Within GW (G₀W₀@PBE), ZrSiO4 [F-43m, #216] is found to have a calculated energy gap of 6.96 eV. In the lab, ZrSiO4 (I41/amd) shows a band gap of 7.1 eV (estimate from synchrotron-excited luminescence spectra).

Mo3Sb7 [Im-3m] (at 3 GPa) was studied in PET-OMat-S (machine-learned potential), where its volume equals 21.9 Å³ per atom.

Mg2ZnO3 [P-3m1] (-1% biaxial strain in the (11-20) plane) was studied in SCAN, where its hole effective mass (harmonic mean over directions) equals 1.112 m_e.

Within GGA-PBE, Hg4SSeTe2 [P2/m, #10] (remark: doubtful) is found to have a density of states within about 0.2 eV of the Fermi energy of 0.555 states/eV per atom.

the hafnium zirconium oxide HfZr3O8 [C2/m, #12] (at a pressure of 8 GPa) was studied in r2SCAN meta-GGA (remark: doubtful), where its hole effective mass (harmonic mean over directions) equals 0.703 m_e.

the Mn-Fe compound MnFe3 [Pmm2, #25] (-0.8% (010) biaxial strain) was studied in PW91, where its density of states within about 0.2 eV of the Fermi energy equals 1.106 states/eV per atom, its average electron speed at the Fermi level equals 3.120 10⁵ m/s, its energy relative to the unstrained structure equals 3.631 meV atom⁻¹ and its mean in-plane stress σ∥ (positive = tensile) equals -6.060 GPa.

the lithium manganese nitride Li2MnN2 [P-3m1, #164] (-0.75% [1-100] uniaxial strain) was studied in optB86b-vdW+U, where its maximum atom-resolved spin moment equals 3.277 μB.

Within DFT-LDA, the magnesium zinc selenide MgZnSe2 [R3m, #160] is found to have a hole effective mass (harmonic mean over directions) of 0.293 m_e.